First-principles data

1. rhombohedral bismuth ferrite (R3c): r2SCAN0 second-order elastic constant C33 154 GPa, second-order elastic constant C44 33.8 GPa, second-order elastic constant C66 62.0 GPa [observed: C44 = 40 GPa (by acoustic pump-probe spectroscopy, on a single crystal)]
2. kagome CsTi₃Bi₅: LAK shear modulus of a randomly oriented polycrystal 13.3 GPa, isotropic Young's modulus 33.7 GPa, isotropic Poisson's ratio 0.268, second-order elastic constant C11 74.0 GPa, second-order elastic constant C12 29.2 GPa, second-order elastic constant C13 11.6 GPa
3. CaZn₂N₂ (P3̄m1): PBE E_form -0.4 eV atom⁻¹
4. higher manganese silicide Mn₁₅Si₂₆: rVV10 volume 12 Å^3/atom [observed: volume = 12.18 Å³/atom (diffraction)]
5. HgIn₂Te₄ (I4̄2m): SCAN theoretical Eg 0.7 eV [observed: band gap = 0.9 eV (defect stannite, single crystal, 300 K, direct, E perpendicular to c, electroreflectance)]
6. Li₂PbGeS₄ (I4̄2m): vdW-DF2 theoretical smallest direct band-gap energy Eg,dir 2.16 eV
7. cadmium antimonide (Pbca): PBE0 theoretical Eg 1.1 eV [observed: band gap = 0.48 eV (orthorhombic)]
8. chalcostibite copper antimony disulfide: PBEsol, harmonic, on the crystal relaxed again in that (remark: without LO-TO splitting) highest Γ-point phonon frequency 343 cm^-1 [observed: CuSbS2 (orthorhombic chalcostibite, Pnma): highest zone-centre phonon = 332 cm⁻¹ (film, Raman spectroscopy)]
9. Hg₃AsS₄Cl (P6₃mc): HSE06, corrected for spin-orbit coupling theoretical smallest direct band-gap energy Eg,dir 2.84 eV
10. C15 LuIr₂: PBEsol E_form -0.8 eV atom⁻¹
11. manganese distannide (I4/mcm): MACE-MPA-0 (a learned potential that was trained on PBE), at its own relaxed structure and not DFT's volume 20 Å^3/atom [observed: volume = 19.94 Å³/atom (157 K, diffraction)]
12. Heusler Fe₂VSn, at the r²SCAN equilibrium geometry: RPA (remark: from white Sn) E_form -0.1 eV atom⁻¹